Simulation summary

orthorhombic HfTe5 (Cmcm, orthorhombic) / r2SCAN+rVV10 / volume 33.7 Å³ per atom; vs observed: volume 32.95 Å³/atom (diffraction)
rhombohedral YAlO3 (R-3c, rhombohedral) / LAK (remark: doubtful: it includes the strain energy of another functional's geometry) / formation energy -3.64 eV per atom; vs observed: YAlO3 (perovskite, Pnma): formation enthalpy -1813.4 kJ/mol (298 K)
trigonal TaMoS2Te2 (P3m1, trigonal), +1.6% biaxial strain in the (0001) plane / PBE+D3(BJ) / strain normal to the (0001) plane -0.499 %
orthorhombic SiGe7 (Amm2, orthorhombic), -1% uniaxial strain along [010] / PET-MAD-S 1.6 (machine-learned potential) (remark: without LO-TO splitting) / highest zone-center phonon 380 cm⁻¹
HfSi3C2Ge2 (P3m1) / LDA / formation energy 0.08 eV per atom
orthorhombic YAgTi2O6 (Pmn2_1, orthorhombic) / r2SCAN (remark: doubtful) / electron effective mass 1.70 electron masses
rhombohedral ScGa2Al2N5 (R3m, rhombohedral), at 10 GPa / SCAN / hole mass (harmonic mean over directions) 0.648 m_e
orthorhombic Ag3Cu2NiSn2 (Pmm2, orthorhombic), -2.25% biaxial strain in the (001) plane / MACE-MPA-0 (machine-learned potential) / energy relative to the unstrained cell 4.973 meV/atom / mean in-plane stress, positive in tension -2.047 GPa